DFT results

Ag2PdSn [Pm], -3% axial strain in the [001] direction by MACE-MPA-0 (machine-learned potential) => E(ε) − E(0) 4.424 meV per atom, uniaxial stress (+ tensile, − compressive) -2.783 GPa
K2AgVTe4 [Fddd] by DFT (PBE) (remark: without LO-TO splitting) => ω_max(Γ) 291 1/cm
simple cubic Bi [Pm-3m] by PBE+SOC => mean atomic volume 36.0 Å3/atom; vs experiment: Bi (R-3m): volume = 35.39 Å³/atom (diffraction)
GaAlS3 [R-3] by DFT (PBE) => mean atomic volume 18.1 Å3/atom